First-principles data

## TiAu2Ag6 [C2/m]
r²SCAN results
average DOS within approximately ±0.2 eV of the Fermi level: 0.451 states/eV per atom

## Mg3YLu2Co2Au [Amm2], on the lattice of Mg3YLu2Ir2Au
GGA-PBEsol results
average DOS within approximately ±0.2 eV of the Fermi level: 0.787 states/eV per atom

## tetragonal Ge₂Hf₃ [P4/mbm], (001)-plane biaxial strain: -2.4%
GGA-PBEsol results
average DOS within approximately ±0.2 eV of the Fermi level: 0.675 states/eV per atom
strain energy per atom: 17.34 meV/atom
mean in-plane normal stress in the tension-positive convention: -6.549 GPa

## SrMg2Cd6 [Immm]
HSE06 results
remark: doubtful
average DOS within approximately ±0.2 eV of the Fermi level: 0.265 states/eV per atom

## A15 Cr₃Ru [Pm-3n]
PBEsol+SOC results
average DOS within approximately ±0.2 eV of the Fermi level: 1.434 states/eV per atom

## A15 SnV₃ [Pm-3n], ε = -3.6% along [111], all other strain components zero
GGA-PBEsol results
average DOS within approximately ±0.2 eV of the Fermi level: 1.458 states/eV per atom
strain energy per atom: 11.31 meV/atom
stress along the uniaxial loading direction (positive for tension): -7.734 GPa

## rhombohedral Bi₂Hf₅N₃ [R-3m]
vdW-DF2 results
average DOS within approximately ±0.2 eV of the Fermi level: 0.533 states/eV per atom

## NbCr3Al2C2 [P3m1], -3% biaxial strain in the (0001) plane
HISS results
remark: doubtful: the average over energy may be far from the value at the Fermi level itself, and can even change the other way
average DOS within approximately ±0.2 eV of the Fermi level: 0.254 states/eV per atom

## monoclinic NbPdSe₆Ta [Cm], at the lattice parameters of TaNbPdS₆
r2SCAN+rVV10 results
average DOS within approximately ±0.2 eV of the Fermi level: 0.171 states/eV per atom

## TaCo2 [Fd-3m], at 6 GPa
rev-vdW-DF2 results
average DOS within approximately ±0.2 eV of the Fermi level: 1.483 states/eV per atom
spin polarization near the Fermi level: -4.44 %
largest on-site spin moment: 0.105 μ_B

## cubic Co₂GaZr [Fm-3m], at the lattice parameters of ZrPd₂Ga
HSE06 results
average DOS within approximately ±0.2 eV of the Fermi level: 0.319 states/eV per atom
spin polarization near the Fermi level: -40.65 %
largest on-site spin moment: 1.860 μ_B

## tetragonal AuGa₂LaPt [P4/nmm]
WC results
average DOS within approximately ±0.2 eV of the Fermi level: 0.535 states/eV per atom

## cubic Br₆Tl₂W [Fm-3m], (111) biaxial strain, ε∥ = -3%, ε⊥ = 0
r²SCAN results
average DOS within approximately ±0.2 eV of the Fermi level: 1.031 states/eV per atom
strain energy per atom: 9.182 meV/atom
mean in-plane normal stress in the tension-positive convention: -1.844 GPa

## trigonal Li₂SSnTe₂ [P3m1]
GGA-PBEsol results
average DOS within approximately ±0.2 eV of the Fermi level: 0.503 states/eV per atom

## Al4N2AsSb [P3m1]
r²SCAN results
average DOS within approximately ±0.2 eV of the Fermi level: 0.257 states/eV per atom

## orthorhombic B₄Ni₂Ta [Immm], pressurized to 4.5 GPa
r2SCAN+rVV10 results
average DOS within approximately ±0.2 eV of the Fermi level: 0.364 states/eV per atom

## tetragonal AuRuTi₄ [P4/mmm]
MS-PBEl results
average DOS within approximately ±0.2 eV of the Fermi level: 0.589 states/eV per atom

## rhombohedral MoS₃Se₃Sn₂ [R3]
optB88-vdW results
average DOS within approximately ±0.2 eV of the Fermi level: 0.291 states/eV per atom

## α-Ta2C [P-3m1]
HSE06 results
average DOS within approximately ±0.2 eV of the Fermi level: 0.186 states/eV per atom

## tetragonal Ag₄Pd₅ [I4/mmm]
GGA-PBEsol results
average DOS within approximately ±0.2 eV of the Fermi level: 0.539 states/eV per atom

## WCu7 [Fm-3m]
BEEF-vdW results
average DOS within approximately ±0.2 eV of the Fermi level: 1.085 states/eV per atom

## cubic Co₂FeSi [Fm-3m]
LDA results
average DOS within approximately ±0.2 eV of the Fermi level: 1.413 states/eV per atom
average vF: 1.938 10⁵ m/s
spin polarization near the Fermi level: -71.60 %
largest on-site spin moment: 2.503 μ_B
magneto-crystalline anisotropy energy per atom (positive values indicate an easy axis): 0.000 meV/atom
MAE per unit volume (positive for easy-axis anisotropy): 0.000 MJ/m³
experiment: ordered moment 2.6 μB (L2_1 full Heusler, for Fe, 300 K, XMCD at L2)

## orthorhombic Co₅W [Cmmm]
HISS results
remark: doubtful: the cell isn't fully relaxed
average DOS within approximately ±0.2 eV of the Fermi level: 0.336 states/eV per atom
spin polarization near the Fermi level: 7.63 %
largest on-site spin moment: 2.336 μ_B

## tetragonal Ca₃CuN₂O [P4/mmm], ε = +3% along [001], all other strain components zero
LDA results
average DOS within approximately ±0.2 eV of the Fermi level: 0.504 states/eV per atom
strain energy per atom: 9.736 meV/atom
stress along the uniaxial loading direction (positive for tension): 6.887 GPa

## monoclinic Hf₂N₄TiZr [C2/m], +1% strain applied along the [100] axis
GGA-PBEsol results
average DOS within approximately ±0.2 eV of the Fermi level: 0.355 states/eV per atom
strain energy per atom: 1.090 meV/atom
stress along the uniaxial loading direction (positive for tension): 3.548 GPa

## trigonal N₃NbTaTi [P3m1], pressurized to 9 GPa
LAK results
average DOS within approximately ±0.2 eV of the Fermi level: 0.428 states/eV per atom

## rhombohedral AuMg₄Pd₃ [R-3m]
optB86b-vdW results
average DOS within approximately ±0.2 eV of the Fermi level: 0.340 states/eV per atom

## monoclinic Co₂NiRu [Cm], (010)-plane biaxial strain: +1.5%
r²SCAN results
average DOS within approximately ±0.2 eV of the Fermi level: 1.022 states/eV per atom
average vF: 2.829 10⁵ m/s
spin polarization near the Fermi level: -42.73 %
largest on-site spin moment: 1.962 μ_B

## RuCo4NiAl2 [R-3m]
GGA-PBEsol results
average DOS within approximately ±0.2 eV of the Fermi level: 0.853 states/eV per atom
spin polarization near the Fermi level: -43.74 %
largest on-site spin moment: 1.316 μ_B

## RhPd8 [I4/mmm], +0.75% biaxial strain in the (001) plane
r²SCAN results
average DOS within approximately ±0.2 eV of the Fermi level: 2.099 states/eV per atom
strain energy per atom: 0.656 meV/atom
mean in-plane normal stress in the tension-positive convention: 1.068 GPa

## rhombohedral Li₃Rh₂ [R-3m], pressurized to 4 GPa
r²SCAN results
average DOS within approximately ±0.2 eV of the Fermi level: 0.853 states/eV per atom

## Ta2CoZn [P4/mmm]
HSE06 results
average DOS within approximately ±0.2 eV of the Fermi level: 0.621 states/eV per atom
average vF: 4.705 10⁵ m/s
modulus of rigidity (Hill average): 72.47 GPa
aggregate Young's modulus Y (VRH): 192.4 GPa
elastic stiffness constant C11: 304.4 GPa
elastic stiffness constant C12: 163.4 GPa